{"compound": "boron nitride", "space_group": "No. 187", "system": "pressurized to 3 GPa", "method": "TASK", "calculated direct gap Eg,dir [eV]": 5.949, "experimental value": "BN (hexagonal (h-BN), P63/mmc): smallest direct gap = 6.4 eV (film, 300 K, photocurrent spectroscopy)"}
{"compound": "SnSi7", "space_group": "No. 8", "system": "ε_biax = -0.8% in the (001) plane", "method": "TASK", "calculated direct gap Eg,dir [eV]": 1.073}
{"compound": "SnI2", "space_group": "R-3m", "system": "on the lattice of PbI2", "method": "evGW0@r2SCAN", "calculated direct gap Eg,dir [eV]": 2.851, "experimental value": "SnI2 (layered 2H-PbI2 type (1T) monolayer, P-3m1): band gap = 2.94 eV (monolayer, film, scanning tunnelling spectroscopy)"}
{"compound": "BeZnTe2", "space_group": "No. 115", "system": "+1.6% uniaxial deformation along [110]", "method": "TASK", "calculated direct gap Eg,dir [eV]": 3.183}
{"compound": "SnSi3", "space_group": "No. 156", "system": "-3% [0001] uniaxial strain, lateral dimensions fixed", "method": "DFT-r2SCAN", "remark": "doubtful: the gap is so narrow that the bands may be crossed or inverted", "calculated direct gap Eg,dir [eV]": 0.230}
{"compound": "MgCd7SSe7", "space_group": "No. 156", "system": "ε_biax = -1% in the (0001) plane", "method": "DFT-HSE06", "calculated direct gap Eg,dir [eV]": 1.662, "E_strain [meV atom⁻¹]": 1.530, "half-trace of the in-plane stress tensor (compression negative) [GPa]": -0.876}
{"compound": "Sc2O2S", "space_group": "P-3m1", "system": "-1.5% uniaxial strain along [0001]", "method": "GW (G₀W₀@PBEsol)", "calculated direct gap Eg,dir [eV]": 4.327}
{"compound": "MgSc2GeN4", "space_group": "No. 121", "method": "DFT-HSE06", "calculated direct gap Eg,dir [eV]": 4.355}
{"compound": "chalcopyrite zinc tin nitride", "space_group": "No. 122", "system": "+2% uniaxial deformation along [001]", "method": "DFT-HSE06", "calculated direct gap Eg,dir [eV]": 1.118}
{"compound": "Be2CdZn2S5", "space_group": "No. 160", "system": "+3% biaxial strain parallel to (11-20), zero out-of-plane strain", "method": "DFT-HSE06", "calculated direct gap Eg,dir [eV]": 2.891, "E_strain [meV atom⁻¹]": 18.60, "half-trace of the in-plane stress tensor (compression negative) [GPa]": 4.977}
{"compound": "LiScSeTe", "space_group": "No. 156", "method": "DD-PBE0", "calculated direct gap Eg,dir [eV]": 2.174}
{"compound": "ZnAlPS", "space_group": "No. 160", "system": "ε_biax = +2% in the (10-10) plane", "method": "DFT-HSE06", "calculated direct gap Eg,dir [eV]": 2.876}